Simulation summary

| crystal | space group | case | theory | remark | result | measured |
|---|---|---|---|---|---|---|
| orthorhombic Ba2IrNiCd4 | #38 | - | r²SCAN | - | density of states within about 0.2 eV of the Fermi level 0.525 states/eV per atom | - |
| hexagonal Hf6VSb2 | #189 | pressurized to 6 GPa | GGA-PBEsol | - | density of states within about 0.2 eV of the Fermi level 0.711 states/eV per atom | - |
| TiVCr2N4 | Pmm2 | - | mBEEF | - | density of states within about 0.2 eV of the Fermi level 0.520 states/eV per atom; spin polarisation near the Fermi level 36.06 %; largest spin moment on one atom 2.699 μB | - |
| tetragonal Pt3Ge | #140 | pressurized to 3 GPa | GGA-PBEsol | doubtful: the average over energy may be far from the value at the Fermi level itself, and can even change the other way | density of states within about 0.2 eV of the Fermi level 0.245 states/eV per atom | - |
| orthorhombic Hf3MoC3N | #38 | - | GGA-PBEsol | - | density of states within about 0.2 eV of the Fermi level 0.336 states/eV per atom | - |
| rhombohedral WTi2Mo2C5 | #160 | -3.6% equibiaxial strain in (0001) | GGA-PBEsol | - | density of states within about 0.2 eV of the Fermi level 0.419 states/eV per atom; energy relative to the unstrained cell 48.00 meV/atom; mean in-plane stress, positive in tension -22.12 GPa | - |
| V3In | Cmcm | on the lattice of V3Al | r²SCAN | - | density of states within about 0.2 eV of the Fermi level 0.708 states/eV per atom; shear modulus (Hill average) 84.02 GPa; Young's modulus (Hill average) 225.3 GPa; Poisson's ratio (Hill average) 0.341; longitudinal speed of sound in a polycrystal 6.546 km/s; transverse speed of sound in a polycrystal 3.218 km/s | - |
| L12 Fe3Ga | - | uniaxial strain ε = +0.75% along [111] | GGA-PBEsol | - | density of states within about 0.2 eV of the Fermi level 0.557 states/eV per atom; mean Fermi velocity 2.661 10⁵ m/s; spin polarisation near the Fermi level -7.30 %; largest spin moment on one atom 2.314 μB; energy relative to the unstrained cell 0.536 meV/atom; uniaxial stress, positive in tension 2.384 GPa | unstrained Fe3Ga (Fm-3m): ordered moment = 2.5 μB (for Fe) |
| orthorhombic K2BaIrO5 | #71 | pressurized to 8 GPa | SCAN | - | density of states within about 0.2 eV of the Fermi level 0.559 states/eV per atom | - |
| hexagonal Y6NiGe2 | #189 | -2% equibiaxial strain in (10-10) | DFT-LDA | - | density of states within about 0.2 eV of the Fermi level 1.343 states/eV per atom | - |
| C40 TiSi2 | - | +2% equibiaxial strain in (10-10) | HISS | - | density of states within about 0.2 eV of the Fermi level 0.294 states/eV per atom; energy relative to the unstrained cell 14.54 meV/atom; mean in-plane stress, positive in tension 8.272 GPa | - |
| rhombohedral AgZnIn2 | #166 | -2.4% equibiaxial strain in (0001) | DFT-LDA | - | density of states within about 0.2 eV of the Fermi level 0.304 states/eV per atom; mean Fermi velocity 9.669 10⁵ m/s | - |